Crystal & Space group & Case & measured & Theory & Remark & Highest Γ-point phonon frequency [cm^-1] \\
\hline
BeCuGaTe3 & Cm & - & - & revPBE0+SOC & without LO-TO splitting & 464 \\
MgY2GeO6 & R-3 & - & - & r2SCAN & without LO-TO splitting & 735 \\
Cd2SSe & I4_1/amd & biaxially strained by -1.5% in the (001) plane & - & PBEsol & without LO-TO splitting & 229 \\
In2Ga3P4As & R3m & - & - & PET-OMat-S (machine-learned potential) & without LO-TO splitting & 351 \\
K3O4F & I4/mmm & - & - & r2SCAN & without LO-TO splitting & 1223 \\
SrLaAg2Sn2 & P-3m1 & - & - & PBEsol & without LO-TO splitting & 162 \\
ZrCoGe2 & P4/nmm & - & - & HSE06 & without LO-TO splitting & 325 \\
ZrPt6Si4 & P-6m2 & using the ZrNi6Si4 cell parameters & - & r2SCAN & without LO-TO splitting & 646 \\
AgHg2ScSe4 & I-42m & - & - & SevenNet-l3i5 (machine-learned potential) & without LO-TO splitting & 228 \\
KHBr2 & R-3m & ε_[1-100] = -3.6%, uniaxial & - & PBEsol & without LO-TO splitting & 974 \\
BaHgAsH & P4/nmm & biaxially strained by -1% in the (001) plane & - & PBEsol & without LO-TO splitting & 776 \\
Cd3Zn2Te5 & R3m & +3% uniaxial strain along [11-20], other dimensions held & - & r2SCAN & without LO-TO splitting & 180 \\
Al5As4Sb & I-4m2 & ε_[001] = -1%, uniaxial & - & PBEsol & without LO-TO splitting & 373 \\
Al5As2Sb3 & Imm2 & - & - & PBEsol & without LO-TO splitting & 347 \\
LaPtGe2Al & I4mm & - & - & HSE06 & without LO-TO splitting & 348 \\
MgSb2O6 & P-31m & - & - & HSE06 & without LO-TO splitting & 683 \\
Fr4Na4Te3Se & I4mm & ε_[110] = +1%, uniaxial & - & PBEsol & without LO-TO splitting & 183 \\
MnCo2Zn4 & R-3m & using the MnCo2Al4 cell parameters & - & r2SCAN & doubtful: the cells may differ in a second way, such as a distortion that only some of them made, so their differences needn't come from the stated change; without LO-TO splitting & 268 \\
Ca4Pt & Pm-3m & - & - & PBEsol & without LO-TO splitting & 220 \\
Ga7PBi6 & I-4m2 & - & - & r2SCAN & without LO-TO splitting & 285 \\
wurtzite-kesterite Ag2ZnSiS4 & - & ε_[001] = -3%, uniaxial & - & PBEsol & without LO-TO splitting & 514 \\
SrCO3 & R3m & - & SrCO3 (Pnma): highest zone-centre phonon 1546 cm⁻¹ (298 K, Raman spectroscopy) & MACE-MPA-0 (machine-learned potential) & without LO-TO splitting & 1387 \\
SrRu2O6 & P-31m & biaxially strained by -1.6% in the (10-10) plane & unstrained SrRu2O6 (layered hexagonal, Ru honeycomb, P-31m): highest zone-centre phonon 632.5 cm⁻¹ (powder, 300 K, polarized Raman) & r2SCAN & without LO-TO splitting & 677 \\
Mg2Pb3 & R-3m & - & - & PET-OMat-S (machine-learned potential) & without LO-TO splitting & 189 \\
In4C3 & R-3m & - & - & r2SCAN & without LO-TO splitting & 543 \\
BaNiZnCl6 & P312 & - & - & HSE06 & without LO-TO splitting & 268 \\
chalcopyrite AgAlS2 & - & ε_[001] = -2%, uniaxial & - & r2SCAN & without LO-TO splitting & 446 \\
NaLiHfF6 & P312 & - & - & PET-MAD-S 1.6 (machine-learned potential) & without LO-TO splitting & 581 \\
CaNiAsN & P4/nmm & - & - & HSE06 & without LO-TO splitting & 819 \\
Sc2S & P-3m1 & - & - & WC & without LO-TO splitting & 347 \\
Co3NiRu4 & Im-3m & using the Co3NiMn4 cell parameters & - & r2SCAN & without LO-TO splitting & 320 \\
YTiZr & P3m1 & on the lattice of YScZr & - & SevenNet-l3i5 (machine-learned potential) & without LO-TO splitting & 165 \\